Calculated properties

When C6H6IN (P21/m) is calculated with rVV10, the average volume per atom is 11.6 Å³/atom. We ran HSE06 hybrid DFT on Au<sub>2</sub>AsSe (R-3m, #166) and found that its theoretical band-gap energy is 0.00 eV. We ran r2SCAN meta-GGA on SnScBaF (P4/nmm, #129) and found that its elastic stiffness coefficient c<sub>33</sub> is 43.47 GPa, its elastic stiffness coefficient c<sub>44</sub> is 23.10 GPa, its Poisson's ratio from the Hill-averaged bulk and shear moduli is 0.277, its isotropic aggregate V<sub>P</sub> is 3.763 km s⁻¹, its speed of sound (shear waves, polycrystal) is 2.090 km s⁻¹ and its Debye temperature derived from elastic moduli is 229.1 K. We ran EAM (force field) on Ni<sub>5</sub>Fe (Cmmm, #65) and found that its min. optical phonon freq. at Γ (imag. as negative) is 186.3 cm⁻¹. We ran HSEsol on LaAsO<sub>4</sub> (I4<sub>1</sub>/amd, #141) ((001) plane strained biaxially by -3%) and found that its theoretical minimum vertical band gap is 6.119 eV. We ran DFT (PBEsol) on CdTe (P6<sub>3</sub>/mmc, #194) (at 4 gigapascals) and found that its average volume per atom is 30.1 Å³/atom. Experimentally, CdTe (F-43m) at ambient pressure has a volume of 34.01 Å³/atom (diffraction). We ran HSE06 hybrid DFT on HgPb<sub>5</sub>SeTe<sub>5</sub> (P3m1, #156) and found that its theoretical band-gap energy is 1.05 eV. We ran HSE06 hybrid DFT on ordered Ba<sub>0.5</sub>Ca<sub>1.5</sub>SnSb<sub>2</sub> (C2, #5) and found that its density of states N(E) averaged over approximately E<sub>F</sub> ± 0.2 eV is 0.265 states/eV per atom. When Al<sub>2</sub>Co<sub>3</sub>Nb (P4/mmm, #123) is calculated with DFT (PBEsol), the average volume per atom is 12.0 Å³/atom. When ordered Ba<sub>0.25</sub>Sr<sub>0.75</sub>O<sub>2</sub> (Fmmm, #69) is calculated with vdW-DF3-opt1, the theoretical band-gap energy is 2.08 eV. When GeTe (Pmma, #51) is calculated with DFT-LDA, the 589 nm reflectivity is 32.96 %, the n at 589 nm is 3.477, the extinction coefficient k at 589 nm is 0.839, the n at 193 nm is 1.179 and the extinction coefficient k at 193 nm is 2.051. Experimentally, GeTe (R3m) has a refractive index of 6. We ran LAK on CrAgRb<sub>2</sub>I<sub>6</sub> (P-3m1, #164) (ferromagnetic order) and found that its theoretical band-gap energy is 0.99 eV.